Calculated properties

| Formula | Symmetry | Theory | Cell volume per atom [Å³/atom] | experiment |
|---|---|---|---|---|
| chalcopyrite CuGaSe2 | I-42d | DFT-r2SCAN | 21.8 | volume 21.76 Å³/atom (293 K, diffraction) |